DFT results

Task: estimate the PET-MAD-S 1.6 (machine-learned potential) result for BiCa2Sb2 (space group Immm, orthorhombic) ((100) plane strained biaxially by +2.4%, remaining dimensions unchanged) (remark: without LO-TO splitting).
Answer: top optical phonon 159 cm-1

Q: What does PBEsol+SOC give for Bi2CuF8 (space group C2/m, monoclinic)?
A: The largest spin moment on one atom is 0.711 μB and the largest orbital moment on one atom, in size is 0.149 μB.

Task: estimate the r2SCAN result for GeSi2 (space group I41/amd) (-2% uniaxial strain along [100]).
Answer: energy relative to the unstrained cell 4.534 meV/atom and uniaxial stress, positive in tension -3.453 GPa

Q: What does r2SCAN give for Cd3BeTe4 (space group Amm2, orthorhombic)?
A: The volume is 31.8 Å³/atom.

Q: What does optB88-vdW give for fluorite-type Sn2Pt (space group Fm-3m, cubic) (+2.4% (110) biaxial strain) (remark: without LO-TO splitting)?
A: The top optical phonon is 130 cm-1.

Q: What does r2SCAN give for AuBaSeF (space group P4/nmm, tetragonal)?
A: The hole mass (harmonic mean over directions) is 0.613 m_e.

Task: estimate the SevenNet-l3i5 (machine-learned potential) result for GaTi3N2 (space group P63/mmc, hexagonal).
Answer: lowest optical phonon at the zone centre (negative if imaginary) 62.59 cm⁻¹

Task: estimate the PBEsol result for Al3Fe3PtRu2Ti3 (space group Imm2, orthorhombic).
Answer: longitudinal speed of sound in a polycrystal 6.570 km/s, transverse speed of sound in a polycrystal 3.631 km/s and elastic Debye temperature 512.7 K

Q: What does PBEsol give for RuScLa (space group P4/nmm, tetragonal) (remark: without LO-TO splitting)?
A: The top optical phonon is 248 cm-1.

Task: estimate the r2SCAN result for Zn2Mg3S5 (space group C2/m, monoclinic).
Answer: mean distance from the S site to its 6 nearest neighbours 2.575 Å

Task: estimate the optB88-vdW result for Ga2ZnPt3 (space group P4/mmm, tetragonal).
Answer: density of states within about 0.2 eV of the Fermi level 0.293 states/eV per atom

Task: estimate the r2SCAN result for Ta4W (space group R-3m) (-3% uniaxial strain along [11-20]).
Answer: volume 17.4 Å³/atom

Task: estimate the PBEsol result for Sn2CSi5 (space group P-42m, tetragonal).
Answer: volume 20.0 Å³/atom

Task: estimate the PBEsol result for ZnMg4Se5 (space group R3m, rhombohedral) (uniaxial [1-100] strain of +1.5%).
Answer: lowest optical phonon at the zone centre (negative if imaginary) 30.50 cm⁻¹

Q: What does r2SCAN+D3(BJ)-ATM give for NiAs-type MgTe ((0001) plane strained biaxially by +1.5%, remaining dimensions unchanged) (remark: without LO-TO splitting)?
A: The top optical phonon is 306 cm-1.

Q: What does HSE06+D3(BJ) give for AsF4 (space group P1, triclinic) (at a pressure of 1.5 GPa)?
A: The volume is 13.4 Å³/atom.

Q: What does PBEsol give for PbHgCu2Te4 (space group I-42m, tetragonal)?
A: The elastic constant C33 is 62.39 GPa, the elastic constant C44 is 21.70 GPa, the Poisson's ratio (Hill average) is 0.354, the longitudinal speed of sound in a polycrystal is 3.112 km/s, the transverse speed of sound in a polycrystal is 1.479 km/s and the elastic Debye temperature is 158.9 K.

Q: What does PET-OMAD-S (machine-learned potential) give for wurtsalt ZnZrN2 (space group P3m1)?
A: The volume is 12.0 Å³/atom.

Q: What does r2SCAN give for InPd2F8 (space group C2/m, monoclinic) (uniaxial strain ∥ [010]: +1%, transverse dimensions constant)?
A: The lowest optical phonon at the zone centre (negative if imaginary) is 69.28 cm⁻¹.

Task: estimate the PBEsol result for CrPd4 (space group I4/m) (remark: not the ground state; without LO-TO splitting).
Answer: top optical phonon 219 cm-1

Task: estimate the SevenNet-0 (machine-learned potential) result for In2RhZn (space group P4/mmm, tetragonal).
Answer: elastic constant C44 14.36 GPa, Poisson's ratio (Hill average) 0.468, longitudinal speed of sound in a polycrystal 3.467 km/s, transverse speed of sound in a polycrystal 0.850 km/s and elastic Debye temperature 109.9 K

Task: estimate the HSE06+D3(BJ) result for PtHf2S5Se (space group P3m1, trigonal) (uniaxial [1-100] strain of +1%).
Answer: calculated band gap 0.96 eV

Q: What does HSE06 give for double perovskite WCdBa2O6?
A: The calculated smallest direct gap is 4.738 eV.

Task: estimate the PET-OMAD-S (machine-learned potential) result for Hg7Cu (space group Fmmm) (on the lattice of Ag7Cu) (remark: without LO-TO splitting).
Answer: top optical phonon 192 cm-1

Task: estimate the r2SCAN result for Zr3MgO (space group Pm-3m, cubic).
Answer: energy of formation -1.11 eV/atom

Q: What does AM05 give for Al3GaSbAs3 (space group R3m, rhombohedral) (remark: doubtful: it includes the strain energy of another functional's geometry)?
A: The energy of formation is -0.30 eV/atom.

Q: What does HSE06 give for rock salt GeTe?
A: The calculated band gap is 0.48 eV.
Experimentally, GeTe (R3m) has an optical gap of 0.5 eV.

Task: estimate the r2SCAN result for CrB4 (space group Immm) (+0.8% uniaxial strain along [100]).
Answer: lattice constant a 2.872 Å, lattice constant b 4.725 Å, lattice constant c 5.456 Å, density 4.272 g/cm³, mean distance to the nearest neighbour 1.797 Å and shortest distance from B to its first shell of neighbours 1.725 Å
Measurements on CrB4 (Immm) find a = 2.872, b = 4.748, c = 5.486 Å (293 K, diffraction, on the paper's own axes). Measurements on unstrained CrB4 (Pnnm) find a density of 4.25 g/cm³ (theoretical density).

Q: What does r2SCAN give for VTa2WC3 (space group R3m, rhombohedral)?
A: The density of states within about 0.2 eV of the Fermi level is 0.403 states/eV per atom.

Task: estimate the MS2 result for FeSi2 (space group P4/mmm, tetragonal) (-2.4% (001) biaxial strain).
Answer: density of states within about 0.2 eV of the Fermi level 0.350 states/eV per atom, mean Fermi velocity 2.896 10⁵ m/s, energy relative to the unstrained cell 20.13 meV/atom and mean in-plane stress, positive in tension -11.41 GPa

Q: What does LDA give for CaF2-type CoSi2?
A: The lowest optical phonon at the zone centre (negative if imaginary) is 342.4 cm⁻¹.

Task: estimate the r2SCAN result for PtPbBiO6 (space group P312) (+2.4% biaxial strain in the (0001) plane, other dimensions held).
Answer: density of states within about 0.2 eV of the Fermi level 0.376 states/eV per atom, energy relative to the unstrained cell 15.24 meV/atom and mean in-plane stress, positive in tension 6.864 GPa